Calculated properties

PBE0 predicts that HfGeO4 (space group I41/a) has a bulk modulus of 239 GPa. Experiment gives it a bulk modulus of 242 GPa (high-pressure angle-dispersive powder X-ray diffraction).

r2SCAN+D3 gives CeCu2Si2 (space group I4/mmm) a bulk modulus of 119 GPa. As measured, it has a bulk modulus of 112 GPa (powder, synchrotron X-ray equation of state in a diamond-anvil cell).

r2SCAN, Reuss's bound, as under hydrostatic pressure gives chromium(III) oxide chloride (CrOCl) (space group Pmmn) a bulk modulus of 15 GPa. Experiment gives it a bulk modulus of 29 GPa (orthorhombic FeOCl-type layered ambient phase, single crystal, single-crystal x-ray diffraction in diamond anvil cell).

revPBE predicts that δ′-LiAl3 (space group Pm-3m) has a bulk modulus of 62 GPa.

BLYP predicts that perovskite sodium trifluoromanganate has a bulk modulus of 58 GPa.

revPBE predicts that cubic scandium(III) oxide has a bulk modulus of 158 GPa. In the lab, it shows a bulk modulus of 154 GPa.

DFT-PBE predicts that 1T-titanium(IV) selenide (space group P-3m1) has a bulk modulus of 15 GPa.

PBE+D3 predicts that titanite-type CaSi2O5 (space group C2/c) has a bulk modulus of 168 GPa. Measurements on it find a bulk modulus of 178.2 GPa (titanite A2/a, isothermal, A2/a phase stable above about 0.2 GPa, K' fixed at 4, high-pressure X-ray diffraction).

r2SCAN0 gives colquiriite lithium calcium hexafluoroaluminate a bulk modulus of 77 GPa.

PBE0 predicts that spinel iron(II) chromite has a bulk modulus of 197 GPa. When it is measured, the bulk modulus is 197 GPa (chromite).

HSE06+D3 gives CrAs (space group Pnma) a bulk modulus of 114 GPa.

BLYP predicts that spinel ZnCr2S4 (space group Fd-3m) has a bulk modulus of 76 GPa. In experiments on ZnCr2S4 (Fd-3m), the bulk modulus is 96 GPa (300 K, synchrotron powder XRD in a diamond anvil cell with helium).

RPBE gives rocksalt ytterbium monophosphide a bulk modulus of 60 GPa. Measurements on YbP (Fm-3m) find a bulk modulus of 104 GPa (295 K, synchrotron powder X-ray diffraction under pressure).

DFT-PBE gives half-Heusler HfCoSb (space group F-43m) a bulk modulus of 141 GPa.

LAK predicts that rocksalt niobium(IV) carbide has a bulk modulus of 301 GPa. Experimentally, it has a bulk modulus of 296 GPa.

vdW-DF-cx gives TbN (space group Fm-3m) a bulk modulus of 172 GPa. Experiment gives it a bulk modulus of 176 GPa (high-pressure X-ray powder diffraction to 43 GPa).

DFT-PBE predicts that cubic yttrium(III) oxide has a bulk modulus of 138 GPa. Experimentally, Y2O3 (Ia-3) has a bulk modulus of 150 GPa (cubic).

r2SCAN0 predicts that gamma-cuprous iodide (space group F-43m) has a bulk modulus of 40 GPa. In the lab, it shows a bulk modulus of 35.5 GPa.

RPA gives NaCl-type ytterbium(II) sulfide (r2SCAN-optimized structure) a bulk modulus of 67 GPa. In the lab, YbS (Fm-3m) shows a bulk modulus of 72 GPa (298 K).

PBE+D3 gives diamond (carbon) a bulk modulus of 442 GPa. In the lab, it shows a bulk modulus of 443 GPa (diamond, 298 K).

optB86b-vdW gives titanite (calcium titanosilicate) (space group C2/c) a bulk modulus of 130 GPa. As measured, it has a bulk modulus of 131.4 GPa (titanite A2/a, isothermal, high-pressure A2/a phase, fit to data above 3.6 GPa, K' fixed at 4, high-pressure X-ray diffraction).

revPBE+D3 gives Os (space group P63/mmc) a bulk modulus of 430 GPa. In experiments on it, the bulk modulus is 373 GPa (polycrystal, 298 K).

r2SCAN0, Reuss's bound, as under hydrostatic pressure gives dipotassium magnesium dicarbonate (K2Mg(CO3)2) (space group R-3m) a bulk modulus of 57 GPa. When it is measured, the bulk modulus is 57 GPa (single crystal, synchrotron single-crystal XRD in a diamond-anvil cell).

BLYP predicts that CeSn3 (space group Pm-3m) has a bulk modulus of 45 GPa. Measurements on CeSn3 (Pm-3m) find a bulk modulus of 54 GPa.